Calculated properties

Q: What does r2SCAN0 give for Rb2ZrF6 in P-3m1 (remark: the highest polar mode's)?
A: The ω_TO(Γ) is 511 cm^-1.

Q: What does r2SCAN+D3 give for Fe2Ge3 in P-4c2?
A: The cell volume per atom is 13.7 A^3/atom.

Task: estimate the r2SCAN+rVV10 with independent particles and HSE06's gap, where absorption reaches 1 per μm result for Rb2TeI6 in Fm-3m (on the r2SCAN+rVV10 structure) (remark: by direct transitions alone, 0.39 eV above the indirect gap).
Answer: theoretical optical gap E_opt 2.10 eV
As measured, Rb2TeI6 (P4/mnc) has an optical gap of 1.46 eV (300 K, diffuse reflectance).

Task: estimate the HSE06+D3 result for K2NiF4-type distrontium ruthenate.
Answer: theoretical electronic band gap 1.53 eV

Q: What does revPBE give for wurtzite CdS in P63mc?
A: The orientation-averaged shear modulus G is 17.3 GPa, the orientation-averaged Young's modulus is 46.3 GPa, the ν (polycrystalline) is 0.341, the C11 is 73.1 GPa, the C12 is 39.7 GPa and the C13 is 32.6 GPa.
As measured, it has a shear modulus of 15 GPa, a Young's modulus of 42 GPa, a Poisson's ratio of 0.38, a C11 of 86.5 GPa, a C12 of 52.08 GPa (wurtzite, single crystal, 300 K, adiabatic) and a C13 of 47.9 GPa.

Task: estimate the vdW-DF2 result for GdPd3 in Pm-3m.
Answer: cell volume per atom 19.7 A^3/atom
Experimentally, it has a volume of 16.98 Å³/atom (diffraction).

Task: estimate the HSE result for Sr2SnS3F2 in Pnma.
Answer: heat of formation -2.30 eV atom⁻¹

Q: What does B3LYP give for LiCa3OsO6 in R-3c?
A: The cell volume per atom is 12.5 A^3/atom.
In experiments on it, the volume is 12.17 Å³/atom (290 K, diffraction).

Task: estimate the GGA-PBE result for zircon-type scandium phosphate in I41/amd.
Answer: cell volume per atom 10.8 A^3/atom
When it is measured, the volume is 10.43 Å³/atom (diffraction).

Task: estimate the BLYP result for pyrochlore yttrium dititanate (remark: without LO-TO splitting).
Answer: highest optical phonon frequency at Γ 734 cm^-1

Task: estimate the vdW-DF2 result for Cs2ZnGe3S8 in P21/c (remark: it relaxed far from the starting structure).
Answer: heat of formation -0.79 eV atom⁻¹

Q: What does BEEF-vdW give for fluorite ceria?
A: The cell volume per atom is 13.9 A^3/atom.
When CeO2 (Fm-3m) is measured, the volume is 13.18 Å³/atom (298 K, diffraction).

Q: What does PET-MAD (a learned potential that was trained on r2SCAN), at its own relaxed structure and not DFT's give for antifluorite rubidium oxide?
A: The heat of formation is -1.06 eV atom⁻¹.
Experiment gives it a formation enthalpy of -1.171 eV/atom (298 K, Kubaschewski thermochemical tables).

Task: estimate the OFR2 result for antimony arsenide (SbAs) in R3m.
Answer: lattice parameter a 4.047 Å and unit-cell parameter c 10.716 Å
Experiment gives it a = 4.066, c = 10.889 Å (single crystal, 295 K, single-crystal X-ray diffraction).

Q: What does SCAN give for PbBiO2Cl in Cmcm?
A: The cell volume per atom is 19.5 A^3/atom.
As measured, it has a volume of 19.49 Å³/atom (diffraction).

Q: What does rev-vdW-DF2 give for La4Ni3O10 in Cmce?
A: The lattice parameter a is 5.393 Å, the b is 27.729 Å and the unit-cell parameter c is 5.467 Å.
Experimentally, La4Ni3O10 (Cmce) has a = 5.413, b = 27.96, c = 5.462 Å (diffraction, on the paper's own axes).

Q: What does PBE+U give for half-Heusler niobium iron antimonide?
A: The orientation-averaged shear modulus G is 82.2 GPa, the orientation-averaged Young's modulus is 212 GPa, the ν (polycrystalline) is 0.290, the C11 is 316 GPa, the C12 is 94.7 GPa and the C13 is 94.7 GPa.

Task: estimate the HSEsol result for weissbergite (TlSbS2) in P-1.
Answer: theoretical electronic band gap 1.82 eV
Experimentally, it has a band gap of 1.67 eV (direct).

Task: estimate the revPBE result for alamosite (lead metasilicate).
Answer: lattice parameter a 11.618 Å, b 7.291 Å, unit-cell parameter c 13.421 Å and lattice parameter β 119.65 degrees
In the lab, it shows a = 11.195, b = 7.037 Å (single crystal, single-crystal X-ray diffraction, on the paper's own axes).

Q: What does GGA-PBEsol give for iron(II) iodide (FeI2) in P-3m1?
A: The site-resolved spin magnetic moment of Fe is 3.37 μ_B.
In experiments on FeI2 (P-3m1), the ordered moment is 3.7 μB (CdI2 type, for Fe).

Task: estimate the r²SCAN result for rock-salt europium sulfide.
Answer: cell volume per atom 25.3 A^3/atom
As measured, it has a volume of 26.58 Å³/atom (diffraction).

Task: estimate the RPA result for indium(III) telluride (In2Te3) in Imm2 (on the r2SCAN+rVV10 structure).
Answer: energy of cohesion 2.71 eV atom⁻¹
Experiment gives In2Te3 (F-43m) a cohesive energy of 2.72 eV per atom (heats of formation).

Q: What does vdW-DF3-opt2 give for vaesite (nickel disulfide)?
A: The orientation-averaged shear modulus G is 48.7 GPa, the orientation-averaged Young's modulus is 127 GPa, the ν (polycrystalline) is 0.302, the C11 is 159 GPa, the C12 is 80.7 GPa and the C13 is 80.7 GPa.

Q: What does HSE06+D3 give for cubic thallium iodide?
A: The cell volume per atom is 35.5 A^3/atom.
In the lab, it shows a volume of 36.99 Å³/atom (diffraction).